Simulation summary

Calculations on tetragonal CaMnAlIn2 (P4/mmm, No. 123) (fixed BaMnAlIn2 cell) with PBEsol+SOC (remark: doubtful: the run may have ended in a false, metastable or unconverged electronic or spin state) yield an electronic DOS in a window of about ±0.2 eV centered on the Fermi energy of 0.705 states/eV per atom, a highest spin magnetic moment among all atomic sites of 1.399 μB and a maximum magnitude of the site-projected orbital moment of 0.019 μB.

With PET-OMat-S (machine-learned potential), we obtain for hexagonal MnNi5 (P-62m, No. 189) a C44 of 62.93 GPa, a Voigt-Reuss-Hill Poisson ratio ν_VRH of 0.210, a longitudinal sound velocity vl (polycrystalline) of 4.889 km s⁻¹, a polycrystalline shear wave velocity of 2.961 km s⁻¹ and a Debye temperature from elastic constants of 436.7 K.

Calculations on BaSrO4 (C2/m) (at 12 GPa) with r2SCAN yield a hole effective mass (harmonic mean over directions) of 2.456 mₑ.

With PBEsol, we obtain for tetragonal Ag3TlGa2Se6 (I-4, No. 82) an atomic volume of 25.6 Å³ per atom.

Calculations on trigonal ordered Ba1.5Ca0.5PbO4 (P-3m1, No. 164) with HSE06 yield a crystallographic density Dx of 6.365 g cm⁻³, a ⟨dNN⟩ of 2.160 Å, a cell parameter a of 6.215 Å, a unit-cell parameter c of 7.757 Å and an average nearest-neighbor distance at the 4-coordinate Pb site of 2.032 Å.

Calculations on hexagonal Nb4TiC3 (P63/mmc, No. 194) with MACE-MPA-0 (machine-learned potential) yield a heat of formation of -0.48 eV per atom.

With PET-OMAD-S (machine-learned potential), we obtain for ZrNbMo2Cr4C4 (I4mm) an atomic volume of 11.3 Å³ per atom.

With HSE06, we obtain for CrB-type YGe a calculated bandgap energy of 0.00 eV. Experimentally, it has a band gap of 0 eV (metallic, no gap).

Calculations on BaPbAg2Te2F2 (P4mm) with HSE06 yield a calculated bandgap energy of 1.82 eV.

Calculations on monoclinic Ag2CuAu9 (C2/m, No. 12) (biaxial ε∥ = +1.5%, (100) plane) with optB88-vdW yield an electronic DOS in a window of about ±0.4 eV centered on the Fermi energy of 0.267 states/eV per atom.

Calculations on ilmenite-type MgGeO3 (R-3) with LDA (remark: doubtful: it includes the strain energy of another functional's geometry) yield a ΔE relative to P4mm of -325.0 meV atom⁻¹.

With r²SCAN+SOC, we obtain for cubic VS2 (Fd-3m, No. 227) a magnetization M of 0.33 Bohr magnetons per atom.

Calculations on monoclinic Ca3V2O8 (C2/m, No. 12) (uniaxial [010] strain of -2.25%) with GW (G0W0@r²SCAN) yield a calculated bandgap energy of 5.80 eV. Experimentally, unstrained Ca3V2O8 (R3c) has an optical gap of 3.5 eV (fundamental absorption boundary, optical absorption).

With PET-OMat-S (machine-learned potential), we obtain for tetragonal Ru2CoAl3 (P4/mmm, No. 123) (remark: without LO-TO splitting) a highest Γ-point phonon frequency of 360 cm⁻¹.

Calculations on trigonal MgCd5Se2Te4 (P3m1, No. 156) with GAM yield an atomic volume of 35.7 Å³ per atom.

With r2SCAN, we obtain for orthorhombic SrPdFeAs2 (F222, No. 22) a heat of formation of -0.72 eV per atom.

With rigid-ion Morse (force field), we obtain for orthorhombic ordered Ba0.5Sr0.5TiO3 (Pmm2, No. 25) (remark: doubtful) an atomic volume of 12.4 Å³ per atom.

With PBEsol, we obtain for tetragonal CaCoSb2 (P4/nmm, No. 129) a magnetization M of 0.14 Bohr magnetons per atom.

Calculations on α-CF4 (biaxial ε∥ = +0.5%, (001) plane) with MN12-SX yield a calculated bandgap energy of 11.80 eV.

Calculations on tetragonal SrY4Ag5 (P4/mmm, No. 123) with PET-OMat-S (machine-learned potential) yield a GH of 23.87 GPa, a Hill-averaged Young's modulus of 62.41 GPa, a C11 of 81.73 GPa, a C12 of 38.50 GPa, a C13 of 40.97 GPa and a C33 of 81.78 GPa.

With r2SCAN, we obtain for monoclinic Na2FeGeS4 (C2, No. 5) (moments aligned ↑↑↓) a highest spin magnetic moment among all atomic sites of 3.250 μB and a ΔE vs. the FM-start solution of 3.309 meV per Fe atom.

Calculations on triclinic ordered AgIn0.5Ga0.5Se0.5Te1.5 (P1, No. 1) (P1 ordered phase, 50% dissimilar pairs) with PBEsol yield a calculated bandgap energy of 0.00 eV.

With PET-OMat-S (machine-learned potential), we obtain for tetragonal Cu2HgSnS4 (I-42m, No. 121) a heat of formation of -0.30 eV per atom.

Calculations on MnTiF6 (Fm-3m) with PBEsol+SOC yield a magnetization M of 0.62 Bohr magnetons per atom.

Calculations on CdZn3Te4 (I-42m) with PET-OMAD-S+D3(BJ) (machine-learned potential) yield a C44 of 28.91 GPa, a Voigt-Reuss-Hill Poisson ratio ν_VRH of 0.318, a longitudinal sound velocity vl (polycrystalline) of 3.619 km s⁻¹, a polycrystalline shear wave velocity of 1.868 km s⁻¹ and a Debye temperature from elastic constants of 204.1 K.

With PBEsol, we obtain for monoclinic ordered GeTe0.5S1.5 (C2, No. 5) (uniaxial [010] strain of +0.5%) a photon energy at which the absorption coefficient reaches 10 μm⁻¹ of 2.048 eV, a reflectivity at 589 nm of 33.89 %, a n at 589 nm of 3.690, an optical constant k at λ = 589 nm of 0.576, a n at 193 nm of 1.960 and an optical constant k at λ = 193 nm of 1.920.

Calculations on In7GaSe4S4 (P3m1) with rev-vdW-DF2 yield an electron effective mass of 0.11 mₑ.

With HSE06, we obtain for cubic TaB (Fm-3m, No. 225) a bulk modulus of 271 GPa. In the lab, TaB (Cmcm) shows a bulk modulus of 302 GPa (compression measurement).

With r2SCAN, we obtain for orthorhombic Ag5Ge (Amm2, No. 38) (fixed Ag5Si cell) an electronic DOS in a window of about ±0.2 eV centered on the Fermi energy of 0.292 states/eV per atom.

Calculations on monoclinic BaTi2AlO6 (Cm, No. 8) (uniaxial strain ∥ [001]: +2%, transverse dimensions constant) with r2SCAN (remark: doubtful) yield an elastic strain energy of 4.668 meV atom⁻¹.

Calculations on simple hexagonal Sn with rSCAN yield an electronic DOS in a window of about ±0.2 eV centered on the Fermi energy of 0.458 states/eV per atom and a ⟨vF⟩ of 14.98 10⁵ m/s.

With GAM, we obtain for trigonal Ga2Al4Sb3As3 (P3m1, No. 156) a GH of 33.58 GPa, a Hill-averaged Young's modulus of 82.07 GPa, a C11 of 98.36 GPa, a C12 of 29.00 GPa and a C13 of 18.53 GPa.